When rhombohedral MoHf4 (space group R-3m) is calculated with DFT (r2SCAN), the compression modulus is 126 GPa.
When r-BN (space group R3m) (strained +4.5% in shear between [1-100] and [11-20]) is calculated with hybrid DFT (HSE06), the calculated E_gap is 5.17 eV. In the lab, unstrained BN (3-layer polytype, R3m) shows an optical gap of 5.95 eV (8 K, micro-photoluminescence).
When triclinic C11H17NO3 (space group P1) (uniaxial strain ∥ [001]: -0.75%) is calculated with rVV10, the distance from hydrogen to the furthest atom in its first coordination sphere is 1.105 Å and the mean ε_trans is 0.172 %.
When MnTiF6 (space group R-3) is calculated with DFT (r2SCAN), the formation energy from the elements is -3.44 eV atom⁻¹.